{"compound": "MgSc2Sn2", "space_group": "P4/mbm", "method": "LAK", "cell volume per atom [Å³ per atom]": 24.0}
{"compound": "Y3ScO6", "space_group": "R-3", "system": "Ti substitutional on Y, 1 in 12", "method": "r²SCAN", "net magnetic moment of the simulation cell (spin only) [μB]": 1, "highest spin moment of any atom [μB]": 0.731}
{"compound": "NiAu4Cu2", "space_group": "I4/mmm", "method": "PET-OMat-S (machine-learned potential)", "formation energy from the elements [eV atom⁻¹]": 0.01}
{"compound": "Nb2W2Se7Te", "space_group": "P1", "system": "I substitutional on Se (site 3 of 7), 1 in 14", "method": "MACE-MPA-0 (machine-learned potential)", "remark": "doubtful: it includes the strain energy of another functional's geometry", "substitutional energy [eV]": 0.87}
{"compound": "B2NP", "space_group": "P-4m2", "system": "neutral antisite B on the P sublattice, 64-atom cell", "method": "r2SCAN-L", "remark": "doubtful", "calculated maximum bandgap in the neighbourhood of the Fermi energy [eV]": 0.370}
{"compound": "SrAuZn2Sn(100) surface", "space_group": "I4mm", "system": "4.4 Å film", "method": "HSE", "calculated Eg [eV]": 0.00}
{"compound": "CrNiP", "space_group": "Pnma", "system": "(010) surface, 5.2 Å film", "method": "HSE", "remark": "not the ground state; doubtful", "work function φ [eV]": 4.65}
{"compound": "SrAuP", "space_group": "Immm", "system": "(100) surface, 8.6 Å film", "method": "GGA-PBEsol", "surface energy [J/m²]": 0.97}
{"compound": "CuAu2Te4", "space_group": "C2/m", "system": "neutral interstitial B atom, 28-atom cell", "method": "GGA-PBEsol", "DOS near EF (about ±0.4 eV) [states/eV per atom]": 0.467}
{"compound": "Sr2PtH6", "space_group": "Cmce", "method": "HSE", "calculated maximum bandgap in the neighbourhood of the Fermi energy [eV]": 2.092, "calculated energy separation between the highest filled and lowest empty states [eV]": 2.092}
{"compound": "Mg3RhCu2(110) surface", "space_group": "P4/mmm", "system": "8.9 Å film", "method": "r²SCAN", "work function φ [eV]": 4.05}
{"compound": "Na2CdSiSe4(100) surface", "space_group": "I-4", "system": "13.4 Å film", "method": "HSE", "calculated smallest direct gap [eV]": 2.971}
{"compound": "CrMnAs", "space_group": "P4/nmm", "system": "Fe substitutional on Mn, 1 in 8", "method": "HSEsol", "DOS near EF (about ±0.4 eV) [states/eV per atom]": 0.100, "spin polarization ratio near the Fermi energy [%]": 17.53, "net magnetic moment of the simulation cell (spin only) [μB]": 1.021, "highest spin moment of any atom [μB]": 4.369}
{"compound": "CdHg2ZnS4", "space_group": "R3m", "system": "Ga substitutional on Zn, 1 in 4", "method": "vdW-DF3-opt1", "remark": "doubtful: it includes the strain energy of another functional's geometry", "substitutional energy [eV]": 0.68}
{"compound": "Cu2HfP2(10-11) surface", "space_group": "P-3m1", "system": "8.6 Å film", "method": "HSE", "calculated Eg [eV]": 0.00}
{"compound": "AuBiAs", "space_group": "P2_13", "system": "neutral antisite Au on the Bi sublattice, 24-atom cell, from the pure elements", "method": "PBEsol+D3(BJ)", "remark": "doubtful: it includes the strain energy of another functional's geometry", "defect formation energy [eV]": 1.51}
{"compound": "LaCoC(010) surface", "space_group": "P2_1/c", "system": "6.2 Å film", "method": "r²SCAN", "conduction band minimum below the vacuum level [eV]": 2.26}
{"compound": "Sr3CoC3N3", "space_group": "P63/m", "system": "(0001) surface, 5.3 Å film", "method": "GGA-PBEsol", "VBM depth below vacuum [eV]": 2.40}
{"compound": "Au3Ag4Sn2", "space_group": "C2/m", "method": "PET-OMAD-S (machine-learned potential)", "bulk modulus B0 [GPa]": 103}
{"compound": "SrTeO4", "space_group": "I4_1/a", "system": "neutral vacant Te site, 24-atom cell", "method": "GGA-PBEsol", "remark": "doubtful: it relaxed to a cell whose proportions differ from the given one's by over 8%", "net magnetic moment of the simulation cell (spin only) [μB]": 6, "highest spin moment of any atom [μB]": 1.257}
{"compound": "SrPdZn", "space_group": "Pnma", "method": "DFT-LDA", "DOS near EF (about ±0.4 eV) [states/eV per atom]": 0.406}
{"compound": "Y4Rh3Pd", "space_group": "P4/mmm", "system": "neutral Pd-on-Rh antisite (site 2 of 3), 32-atom cell, from the pure elements", "method": "HSE", "remark": "doubtful: it includes the strain energy of another functional's geometry", "defect formation energy [eV]": 0.05}
{"compound": "Lu2SnCl2", "space_group": "P-3m1", "system": "freestanding sheet, 2 layers", "method": "DFT-LDA", "DOS near EF (about ±0.2 eV) [states/eV per atom]": 0.294}
{"compound": "GeSiC", "space_group": "P-3m1", "system": "neutral antisite Si on the C sublattice, 24-atom cell, from the pure elements", "method": "GGA-PBEsol", "defect formation energy [eV]": -0.32}
{"compound": "LaFeIn5", "space_group": "P4/mmm", "system": "Hg substitutional on In (12-fold site), 1 in 20", "method": "GGA-PBEsol", "remark": "not the ground state", "DOS near EF (about ±0.4 eV) [states/eV per atom]": 0.695, "spin polarization ratio near the Fermi energy [%]": -43.24, "net magnetic moment of the simulation cell (spin only) [μB]": 4.881, "highest spin moment of any atom [μB]": 1.594}
{"compound": "SnSSe", "space_group": "C2/c", "method": "HISS", "calculated Eg [eV]": 2.11, "measured": "SnSSe (alloy, P-3m1): band gap 1.59 eV (nanostructure, diffuse reflectance)"}
{"compound": "lisiguangite (CuPtBiS3)", "system": "(001) surface plane, 18.7 Å film", "method": "r2SCAN+D3(BJ)-ATM+SOC", "remark": "doubtful: it includes the strain energy of another functional's geometry", "surface energy [J/m²]": 0.48}
{"compound": "CdHg3SeTe3", "space_group": "Amm2", "system": "Cu substitutional on Hg (next to 1 Se and 3 Te), 1 in 12", "method": "HSE", "remark": "doubtful: it includes the strain energy of another functional's geometry", "substitutional energy [eV]": 0.62}
{"compound": "YRhBi2", "space_group": "C2/m", "method": "r²SCAN", "DOS near EF (about ±0.2 eV) [states/eV per atom]": 0.671}
{"compound": "Fe3Pt5", "space_group": "P2/m", "system": "Ir substitutional on Pt (site 4 of 4), 1 in 20", "method": "PET-OMat-S (machine-learned potential)", "substitutional energy [eV]": 0.47}
{"compound": "Mg4La2IrRh(010) surface", "space_group": "Amm2", "system": "10.4 Å film", "method": "HSE12s", "calculated Eg [eV]": 0.00}
{"compound": "YMn2Si2", "space_group": "I4/mmm", "system": "Ga substitutional on Si, 10% Ga", "method": "GGA-PBEsol", "unit cell dimension a [Å]": 3.852, "c-axis lattice parameter [Å]": 10.29, "average distance from the impurity site to the 5 nearest atoms [Å]": 2.427, "relative change in volume per atom [%]": 1.008}